DFT results

Bi4Ba3O12 in Im-3m, #229 by DFT-r2SCAN (remark: metallic, and in good metals electrons carry most of the heat) → electronic thermal conductivity by Wiedemann Franz at 300 K 15 W/(m K), bulk over shear modulus 1.65, longitudinal sound speed 5.37 km/s, transverse sound speed 3.11 km/s, mean sound speed 3.45 km/s, Debye temperature 404 K, minimum lattice thermal conductivity 1.0 W/(m K)
Ti3N in R-3c, #167 by DFT-r2SCAN (remark: metallic, and in good metals electrons carry most of the heat) → electronic thermal conductivity by Wiedemann Franz at 300 K 9.0 W/(m K), bulk over shear modulus 1.90, longitudinal sound speed 7.73 km/s, transverse sound speed 4.30 km/s, mean sound speed 4.79 km/s, Debye temperature 595 K, minimum lattice thermal conductivity 1.6 W/(m K)
Mo2Zr2C3 in C2/m, #12 by DFT-r2SCAN (remark: metallic, and in good metals electrons carry most of the heat) → electronic thermal conductivity by Wiedemann Franz at 300 K 23 W/(m K), bulk over shear modulus 1.88, longitudinal sound speed 7.07 km/s, transverse sound speed 3.94 km/s, mean sound speed 4.39 km/s, Debye temperature 554 K, minimum lattice thermal conductivity 1.5 W/(m K)
ZnNi2V in P4/mmm, #123 by DFT-r2SCAN (remark: metallic, and in good metals electrons carry most of the heat) → electronic thermal conductivity by Wiedemann Franz at 300 K 57 W/(m K), bulk over shear modulus 2.22, longitudinal sound speed 6.10 km/s, transverse sound speed 3.24 km/s, mean sound speed 3.62 km/s, Debye temperature 476 K, minimum lattice thermal conductivity 1.4 W/(m K)
C40 TiSi2 by DFT-r2SCAN (remark: metallic, and in good metals electrons carry most of the heat) → electronic thermal conductivity by Wiedemann Franz at 300 K 54 W/(m K), bulk over shear modulus 1.19, longitudinal sound speed 8.82 km/s, transverse sound speed 5.56 km/s, mean sound speed 6.11 km/s, Debye temperature 756 K, minimum lattice thermal conductivity 1.9 W/(m K) [experiment: TiSi2 (Fddd): longitudinal speed of sound = 8.63 km/s (at room temperature, from the elastic constants, on a single crystal), transverse speed of sound = 5.34 km/s (at room temperature, from the elastic constants, on a single crystal), mean speed of sound = 5.894 km/s (single crystal, Hill average of Nakamura's measured single-crystal elastic constants), Debye temperature = 662 K (single crystal, calorimetric, T^3 term of the specific heat)]
Zr4SiC3 in P63/mmc, #194 by DFT-r2SCAN (remark: metallic, and in good metals electrons carry most of the heat) → electronic thermal conductivity by Wiedemann Franz at 300 K 25 W/(m K), bulk over shear modulus 1.39, longitudinal sound speed 7.76 km/s, transverse sound speed 4.70 km/s, mean sound speed 5.20 km/s, Debye temperature 632 K, minimum lattice thermal conductivity 1.6 W/(m K)
Ir2TaGa in P4/mmm by DFT-r2SCAN (remark: metallic, and in good metals electrons carry most of the heat) → electronic thermal conductivity by Wiedemann Franz at 300 K (PBEsol) 89 W/(m K), bulk over shear modulus 2.14, longitudinal sound speed 5.00 km/s, transverse sound speed 2.68 km/s, mean sound speed 3.00 km/s, Debye temperature 363 K, minimum lattice thermal conductivity 0.96 W/(m K)
Mo2NbHf in P4/mmm, #123 by DFT-r2SCAN (remark: metallic, and in good metals electrons carry most of the heat) → electronic thermal conductivity by Wiedemann Franz at 300 K 46 W/(m K), bulk over shear modulus 4.75, longitudinal sound speed 4.69 km/s, transverse sound speed 1.90 km/s, mean sound speed 2.15 km/s, Debye temperature 247 K, minimum lattice thermal conductivity 0.70 W/(m K)
GaIn2Au3 in Cmcm, #63 by DFT-r2SCAN (remark: metallic, and in good metals electrons carry most of the heat) → electronic thermal conductivity by Wiedemann Franz at 300 K 44 W/(m K), bulk over shear modulus 4.87, longitudinal sound speed 3.09 km/s, transverse sound speed 1.24 km/s, mean sound speed 1.40 km/s, Debye temperature 152 K, minimum lattice thermal conductivity 0.41 W/(m K)
AgMgSrSi2 in I-4m2, #119 by DFT-r2SCAN (remark: metallic, and in good metals electrons carry most of the heat) → electronic thermal conductivity by Wiedemann Franz at 300 K 69 W/(m K), bulk over shear modulus 1.33, longitudinal sound speed 5.48 km/s, transverse sound speed 3.36 km/s, mean sound speed 3.71 km/s, Debye temperature 400 K, minimum lattice thermal conductivity 0.89 W/(m K)
V5TiC6 in C2/m, #12 by DFT-r2SCAN (remark: metallic, and in good metals electrons carry most of the heat) → electronic thermal conductivity by Wiedemann Franz at 300 K 16 W/(m K), bulk over shear modulus 1.41, longitudinal sound speed 10.3 km/s, transverse sound speed 6.22 km/s, mean sound speed 6.87 km/s, Debye temperature 981 K, minimum lattice thermal conductivity 2.9 W/(m K)
TiZrSi in I4/mmm, #139 by DFT-r2SCAN (remark: metallic, and in good metals electrons carry most of the heat) → electronic thermal conductivity by Wiedemann Franz at 300 K 19 W/(m K), bulk over shear modulus 1.70, longitudinal sound speed 6.77 km/s, transverse sound speed 3.89 km/s, mean sound speed 4.32 km/s, Debye temperature 493 K, minimum lattice thermal conductivity 1.2 W/(m K)
ZnHf2Sb3 in P-4m2, #115 by DFT-r2SCAN (remark: metallic, and in good metals electrons carry most of the heat) → electronic thermal conductivity by Wiedemann Franz at 300 K 18 W/(m K), bulk over shear modulus 1.77, longitudinal sound speed 4.16 km/s, transverse sound speed 2.36 km/s, mean sound speed 2.62 km/s, Debye temperature 278 K, minimum lattice thermal conductivity 0.63 W/(m K)
AlTi6C4 in Cmcm, #63 by DFT-r2SCAN (remark: metallic, and in good metals electrons carry most of the heat) → electronic thermal conductivity by Wiedemann Franz at 300 K 25 W/(m K), bulk over shear modulus 1.39, longitudinal sound speed 9.08 km/s, transverse sound speed 5.51 km/s, mean sound speed 6.09 km/s, Debye temperature 790 K, minimum lattice thermal conductivity 2.1 W/(m K)
Al2Li3 in R-3m, #166 by DFT-r2SCAN (remark: metallic, and in good metals electrons carry most of the heat) → electronic thermal conductivity by Wiedemann Franz at 300 K 69 W/(m K), bulk over shear modulus 1.06, longitudinal sound speed 7.62 km/s, transverse sound speed 4.93 km/s, mean sound speed 5.41 km/s, Debye temperature 637 K, minimum lattice thermal conductivity 1.5 W/(m K)
AuCuV2 in P4mm, #99 by DFT-r2SCAN (remark: metallic, and in good metals electrons carry most of the heat) → electronic thermal conductivity by Wiedemann Franz at 300 K (PBEsol) 11 W/(m K), bulk over shear modulus 2.21, longitudinal sound speed 4.70 km/s, transverse sound speed 2.49 km/s, mean sound speed 2.79 km/s, Debye temperature 341 K, minimum lattice thermal conductivity 0.91 W/(m K)
ZnCuMg in Imma, #74 by DFT-r2SCAN (remark: metallic, and in good metals electrons carry most of the heat) → electronic thermal conductivity by Wiedemann Franz at 300 K 140 W/(m K), bulk over shear modulus 1.54, longitudinal sound speed 5.49 km/s, transverse sound speed 3.24 km/s, mean sound speed 3.59 km/s, Debye temperature 435 K, minimum lattice thermal conductivity 1.1 W/(m K)
PrAl2Si2 in P-3m1 by DFT-r2SCAN (remark: metallic, and in good metals electrons carry most of the heat) → electronic thermal conductivity by Wiedemann Franz at 300 K 40 W/(m K), bulk over shear modulus 1.80, longitudinal sound speed 5.96 km/s, transverse sound speed 3.37 km/s, mean sound speed 3.75 km/s, Debye temperature 402 K, minimum lattice thermal conductivity 0.92 W/(m K)
Ag3Sr2 in Immm, #71 by DFT-r2SCAN (remark: metallic, and in good metals electrons carry most of the heat) → electronic thermal conductivity by Wiedemann Franz at 300 K (PBEsol) 43 W/(m K), bulk over shear modulus 3.12, longitudinal sound speed 3.11 km/s, transverse sound speed 1.48 km/s, mean sound speed 1.66 km/s, Debye temperature 164 K, minimum lattice thermal conductivity 0.37 W/(m K)
InMgY in P-62m, #189 by DFT-r2SCAN (remark: metallic, and in good metals electrons carry most of the heat) → electronic thermal conductivity by Wiedemann Franz at 300 K 20 W/(m K), bulk over shear modulus 1.31, longitudinal sound speed 4.86 km/s, transverse sound speed 2.99 km/s, mean sound speed 3.30 km/s, Debye temperature 334 K, minimum lattice thermal conductivity 0.70 W/(m K)
Y3Se2S in Immm by DFT-r2SCAN (remark: metallic, and in good metals electrons carry most of the heat) → electronic thermal conductivity by Wiedemann Franz at 300 K (PBEsol) 25 W/(m K), bulk over shear modulus 2.11, longitudinal sound speed 5.08 km/s, transverse sound speed 2.74 km/s, mean sound speed 3.06 km/s, Debye temperature 320 K, minimum lattice thermal conductivity 0.73 W/(m K)
InRhLa in P-62m, #189 by DFT-r2SCAN (remark: metallic, and in good metals electrons carry most of the heat) → electronic thermal conductivity by Wiedemann Franz at 300 K 7.7 W/(m K), bulk over shear modulus 3.60, longitudinal sound speed 3.82 km/s, transverse sound speed 1.72 km/s, mean sound speed 1.94 km/s, Debye temperature 203 K, minimum lattice thermal conductivity 0.50 W/(m K)
PdNiTe in Pnma, #62 by DFT-r2SCAN (remark: metallic, and in good metals electrons carry most of the heat) → electronic thermal conductivity by Wiedemann Franz at 300 K 26 W/(m K), bulk over shear modulus 3.18, longitudinal sound speed 4.34 km/s, transverse sound speed 2.05 km/s, mean sound speed 2.30 km/s, Debye temperature 269 K, minimum lattice thermal conductivity 0.72 W/(m K)
Sc2Ni3Si in P63/mmc by DFT-r2SCAN (remark: metallic, and in good metals electrons carry most of the heat) → electronic thermal conductivity by Wiedemann Franz at 300 K 30 W/(m K), bulk over shear modulus 1.85, longitudinal sound speed 6.70 km/s, transverse sound speed 3.76 km/s, mean sound speed 4.18 km/s, Debye temperature 521 K, minimum lattice thermal conductivity 1.4 W/(m K)
LaRhGa6 in P4/mmm by DFT-r2SCAN (remark: metallic, and in good metals electrons carry most of the heat) → electronic thermal conductivity by Wiedemann Franz at 300 K 34 W/(m K), bulk over shear modulus 2.32, longitudinal sound speed 4.48 km/s, transverse sound speed 2.34 km/s, mean sound speed 2.62 km/s, Debye temperature 294 K, minimum lattice thermal conductivity 0.72 W/(m K)
Fe3Pt5 in Cmmm by DFT-r2SCAN (remark: metallic, and in good metals electrons carry most of the heat) → electronic thermal conductivity by Wiedemann Franz at 300 K (PBEsol) 20 W/(m K), bulk over shear modulus 2.43, longitudinal sound speed 4.64 km/s, transverse sound speed 2.39 km/s, mean sound speed 2.68 km/s, Debye temperature 328 K, minimum lattice thermal conductivity 0.89 W/(m K)
Rh2BaGe2 in I4/mmm, #139 by DFT-r2SCAN (remark: metallic, and in good metals electrons carry most of the heat) → electronic thermal conductivity by Wiedemann Franz at 300 K (PBEsol) 38 W/(m K), bulk over shear modulus 1.64, longitudinal sound speed 4.12 km/s, transverse sound speed 2.39 km/s, mean sound speed 2.65 km/s, Debye temperature 284 K, minimum lattice thermal conductivity 0.64 W/(m K)